First-principles data

Crystal; Symmetry; System; measured; Functional; Remark; Result
Sc3TiSn2N2; P3m1; -1.6% equibiaxial strain in (0001); -; r²SCAN+D3(BJ)-ATM; -; "DOS within ~0.2 eV of EF 0.365 states/eV per atom; energy relative to the unstrained structure 7.641 meV/atom; mean in-plane stress (negative in compression) -4.937 GPa"
Zr6MnNi; I4/mmm; -; -; optPBE-vdW; doubtful: it includes the strain energy of another functional's geometry; formation energy -0.12 eV per atom
V2MoTe6; P-1; -; -; rVV10; -; "DOS within ~0.4 eV of EF 0.617 states/eV per atom; near-EF spin polarization 0.97 %; largest single-site spin moment (m_max) 0.568 μ_B"
CsRbSrH4; Cmcm; -; -; DFT-PBEsol; -; formation energy -0.32 eV per atom
Sr2VO3; C2/m; -; -; PET-OMat-S (machine-learned potential); -; bulk elastic modulus 101 GPa
Pt4CuAl3; P2/m; -; -; DFT-PBEsol; -; Debye characteristic temperature from elastic data 315.0 K
BaSrGa2F10; C2; -; -; PET-MAD-S 1.6 (machine-learned potential); -; formation energy -3.48 eV per atom
rock-salt lithium hydride; -; -; bulk modulus 34.8 GPa (polycrystal, 298 K, isothermal, 7Li isotope, Born-Mayer fit, static compression); DFT-r2SCAN; -; bulk elastic modulus 35 GPa
As4Te3S3; Cm; +2.4% biaxial strain in the (001) plane; -; MACE-MPA-0+D3(BJ) (machine-learned potential); -; "energy relative to the unstrained structure 4.338 meV/atom; mean in-plane stress (negative in compression) 1.094 GPa"
Ba2Nb5O9; P4/mmm; (001) biaxial strain, ε∥ = +3%, ε⊥ = 0; -; r²SCAN+SOC; -; "DOS within ~0.4 eV of EF 0.190 states/eV per atom; energy relative to the unstrained structure 34.49 meV/atom; mean in-plane stress (negative in compression) 12.68 GPa"
C11H8BrN3O; P-1; at 1 GPa; C11H8BrN3O (P-1) at ambient pressure: volume 10.80 Å³/atom (173 K, diffraction); HSE06+D3; -; volume per atom 10.1 Å³ per atom
SrIrFe; Imma; -; -; DFT-r2SCAN; -; total magnetic moment per atom 0.94 μ_B/atom